Simulation summary

[rev-vdW-DF2] C5H13N3O3 (space group P-1, #2), -1% (001) biaxial strain (remark: doubtful): hole effective mass mh* harmonically averaged over directions = 8.854 m₀
[rVV10] MnGeBr4 (space group C2/m, #12), in the MnGeCl4 lattice: total magnetic moment per atom = 0.8 μ_B/atom
[rev-vdW-DF2] tungsten diselenide (space group R-3m, #166): cell volume per atom = 20 Å³/atom [experiment: WSe2 (P63/mmc): volume = 20.26 Å³/atom (diffraction)]
[DFT (r2SCAN)] SrCu2O4 (space group I41/a), +2.4% shear strain between [110] and [001]: elastic strain energy = 1.041 meV atom⁻¹, stress in shear = 1.153 GPa
[rev-vdW-DF2] W3ZrS7Te (space group P3m1, #156), P = 1 GPa: cell volume per atom = 19 Å³/atom
[r2SCAN-L] Pt2CoAl3 (space group P4/mmm, #123): cell volume per atom = 13 Å³/atom
[DFT-LDA] Ru3PtAl4 (space group Pmmm, #47) (remark: doubtful: it includes the strain energy of another functional's geometry): E_f = -0.8 eV atom⁻¹
[DFT (PBEsol)] InGaAlTe4 (space group P-421m), P-4 order with 33% unlike pairs: cell volume per atom = 32 Å³/atom
[MS1] Ba3FeSn2O9 (space group P-3m1, #164), P = 10 GPa (remark: doubtful: the cell isn't fully relaxed): theoretical band gap = 0.0 eV
[DFT (PBEsol)] CoNi5Si3 (space group I-4m2): lowest zone-centre optic mode frequency (negative when imaginary) = 125.7 1/cm
[DFT (PBEsol)] LiSb3O4Cl2 (space group Amm2, #38): E_f = -1.4 eV atom⁻¹
[DFT (PBEsol)] Pd2BiTe (space group P-6m2): bulk modulus = 111 GPa
[evGW0@r2SCAN] ordered PbSe0.75Te0.25 (space group R3m, #160): theoretical Eg (direct) = 1.810 eV
[DFT (PBEsol)] Li2Al2SiS6 (space group Cc, #9): Debye characteristic temperature from elastic data = 371.9 K
[hybrid DFT (HSE06)] Y4Pd2ZnGa (space group R-3m, #166), in the Y4Cu2ZnGa lattice: DOS within ~0.2 eV of EF = 0.545 states/eV per atom
[r2SCAN+D3(BJ)] C4H10Br2CuN10 (space group P-1, #2), P = 2 GPa: distance from H to its farthest first-shell neighbor = 1.088 Å, dilatation ΔV/V = -8.373 %
[PBE0] Pb3SnS4 (space group Cmmm, #65), P = 1.5 GPa (remark: doubtful: the run may have ended in a false, metastable or unconverged electronic or spin state): theoretical band gap = 0.5 eV
[PET-OMat-S (machine-learned potential)] VWMoPd (space group P4/nmm, #129): cell volume per atom = 15 Å³/atom
[PBEsol+D3(BJ)] Si3CS8 (space group C2): hole effective mass mh* harmonically averaged over directions = 1.266 m₀
[DFT (r2SCAN)] Y5Se4S (space group I4/mmm): E_f = -2.1 eV atom⁻¹
[DFT (PBEsol)] NiPtF6 (space group R-3, #148): cell volume per atom = 12 Å³/atom [experiment: volume = 12.00 Å³/atom (diffraction)]
[PBEsol+DMFT] NaLiMnS2 (space group Cm, #8): theoretical band gap = 3.1 eV
[r2SCAN+rVV10] AgSbO2 (space group Pma2, #28) (remark: doubtful: it includes the strain energy of another functional's geometry): E_f = -0.9 eV atom⁻¹
[HSE06+D3] Ga2TeS (space group R3m), -3% uniaxial strain along [1-100], other dimensions held: electron effective mass = 0.20 m₀